{"compound": "ordered LaAs0.8Sb0.2", "space_group": "Immm", "method": "r2SCAN", "a [Å]": 4.425, "unit-cell edge length b [Å]": 6.284, "length of lattice vector c [Å]": 22.19, "mass density [g/cm3]": 6.007, "mean NN distance [Å]": 3.099}
{"compound": "SrZrO3 (strontium zirconate)", "space_group": "Cmcm", "system": "at 2.5 gigapascals", "method": "r2SCAN", "electron effective mass [mₑ]": 0.62}
{"compound": "Ti2Ga", "space_group": "Cmcm", "method": "r2SCAN", "average volume per atom [Å³/atom]": 16.1, "lab value": "Ti2Ga (P63/mmc): volume 16.15 Å³/atom (diffraction)"}
{"compound": "HfSc2PdCu2Zn3", "space_group": "Amm2", "method": "TM", "electronic density of states near the Fermi level (within about 0.2 eV) [states/eV per atom]": 0.755}
{"compound": "Zr2PtSiGe", "space_group": "I4/m", "method": "HSE06", "electronic density of states near the Fermi level (within about 0.4 eV) [states/eV per atom]": 0.336}
{"compound": "Sr4PbO5", "space_group": "I4/mmm", "method": "r2SCAN", "calculated minimum direct band gap [eV]": 1.191}
{"compound": "CoB (cobalt monoboride)", "space_group": "I4_1/amd", "system": "biaxially strained by -1% in the (001) plane", "method": "PBEsol+DMFT", "calculated E_gap [eV]": 0.00, "lab value": "unstrained CoB (Pnma): band gap 0 eV (a metal, no gap)"}
{"compound": "CuZn2P2O8", "space_group": "P-1", "system": "ε_biax = -3.6% in the (100) plane, all other strains zero", "method": "PBEsol", "net spin moment [Bohr magnetons per atom]": 0.08}
{"compound": "NpSbS", "space_group": "P4/nmm", "method": "PBEsol", "net spin moment [Bohr magnetons per atom]": 1.27}
{"compound": "In3Ga3Al4P6Sb4", "space_group": "Cm", "method": "PBEsol", "average volume per atom [Å³/atom]": 25.1}
{"compound": "WMoP2As2", "space_group": "Cm", "method": "PBEsol", "electronic density of states near the Fermi level (within about 0.2 eV) [states/eV per atom]": 0.177}
{"compound": "Y6CoBiSb", "space_group": "P-6", "system": "+1% biaxial strain in the (10-10) plane", "method": "PBEsol+DMFT", "largest persistent d-electron local moment in the paramagnet [Bohr magnetons]": 0.235, "maximum equal-time d-shell moment [Bohr magnetons]": 1.497, "mass enhancement m*/m": 1.067}
{"compound": "GdZn2Ge2", "space_group": "I4/mmm", "method": "PBEsol", "net spin moment [Bohr magnetons per atom]": 1.39}
{"compound": "ordered In2.5Ga0.5Se4", "space_group": "I-4", "method": "MACE-MPA-0 (machine-learned potential)", "bulk elastic modulus [GPa]": 34}
{"compound": "PbSnS2", "space_group": "Amm2", "system": "biaxially strained by +0.5% in the (001) plane", "method": "RS-DDH", "calculated minimum direct band gap [eV]": 1.112}
{"compound": "Hf2NiCu3AlGa", "space_group": "P3m1", "system": "at 5 gigapascals", "method": "CHGNet 0.3.0 (machine-learned potential)", "average volume per atom [Å³/atom]": 14.5}
{"compound": "SnPSe", "space_group": "Pnna", "method": "r²SCAN+rVV10", "average volume per atom [Å³/atom]": 27.7}
{"compound": "Zr2Pt2Te3Se5", "space_group": "Pm", "system": "uniaxial strain ε = -0.8% along [010]", "method": "r²SCAN+rVV10", "average volume per atom [Å³/atom]": 25.6}
{"compound": "CaMnF6", "space_group": "R-3", "method": "WC", "max. atomic spin moment ms [Bohr magnetons]": 2.359}
{"compound": "LaLuAl2O6", "space_group": "P4/mmm", "system": "at 3 gigapascals", "method": "HSE06+BSE", "589 nm refractive index with excitonic contributions included": 2.164}
{"compound": "Ag2ZnGa2S5", "space_group": "Cm", "method": "evGW0@r²SCAN", "calculated E_gap [eV]": 1.88}
{"compound": "Au3CuSn3", "space_group": "R-3", "method": "PBEsol", "formation energy per atom [eV per atom]": -0.07}
{"compound": "BaCu2Si", "space_group": "Pmmn", "method": "PBEsol", "average volume per atom [Å³/atom]": 20.6}
{"compound": "ZnAl2SnN4", "space_group": "Pm", "method": "rev-vdW-DF2", "remark": "doubtful: it includes the strain energy of another functional's geometry", "formation energy per atom [eV per atom]": -0.74}